plutonium(III) bromide, nanosheet by GGA-PBEsol -> net magnetic moment μ 1.25 μ_B/atom
gadolinium orthotantalate (I4₁/a, no. 88) by HSE12 -> net magnetic moment μ 1.17 μ_B/atom; vs experiment: GdTaO4 (C2/c): saturation moment per atom 1.147 μB (powder, saturating magnetisation at 2 K and 9 T)
Cu2 Si2 U1 (I4/mmm, no. 139) by HSE -> net magnetic moment μ 0.55 μ_B/atom; vs experiment: saturation moment per atom 0.31 μB (single crystal, 4.2 K, magnetisation)
Co3Pt2Al3 (R-3m) by HSE -> net magnetic moment μ 0.77 μ_B/atom
Ba2 Pb1 Ru1 S6 (P4/mmm, no. 123), at 1 GPa by GGA-PBEsol -> net magnetic moment μ 0.30 μ_B/atom
defect chalcopyrite cobalt thiogallate, spins parallel by PBEsol+U -> net magnetic moment μ 0.43 μ_B/atom
Ag1 F6 Ru1 Tl1 (F4̄3m, no. 216) by SOGGA11 -> net magnetic moment μ 0.22 μ_B/atom
Fe2 Ni1 Pd1 Te8 (C2/m, no. 12), on the lattice of Fe2PdPtTe8 by r²SCAN -> net magnetic moment μ 0.19 μ_B/atom
Co5 Ni1 Rh4 (P6̄m2, no. 187), +1% uniaxial strain along [11-20] by GGA-PBEsol -> net magnetic moment μ 1.01 μ_B/atom
Co2 Mo3 Ni1 (P6̄m2, no. 187), on the lattice of Mo3Ru2Ni by r²SCAN -> net magnetic moment μ 0.47 μ_B/atom
Ca1 Mn2 P2 (I4/mmm, no. 139), spins alternating (001) planes by SOGGA11 -> net magnetic moment μ 0.00 μ_B/atom
Co1 Hf2 In1 (P4/mmm, no. 123), spins alternating (100) planes by GGA-PBEsol -> net magnetic moment μ 0.00 μ_B/atom
Ir2 Mn1 Pr2 (C2/m, no. 12) by GGA-PBEsol -> net magnetic moment μ 0.79 μ_B/atom
AgCrP2S6 (P2/c) by HSE03 (remark: not the ground state) -> net magnetic moment μ 0.30 μ_B/atom
Fe6PtPd (C2/m), P4/mmm order by HSE -> net magnetic moment μ 2.39 μ_B/atom
Fe2 Ge2 Yb1 (I4/mmm, no. 139), spins alternating (110) planes by BLYP (remark: 4f moments left out) -> net magnetic moment μ 0.00 μ_B/atom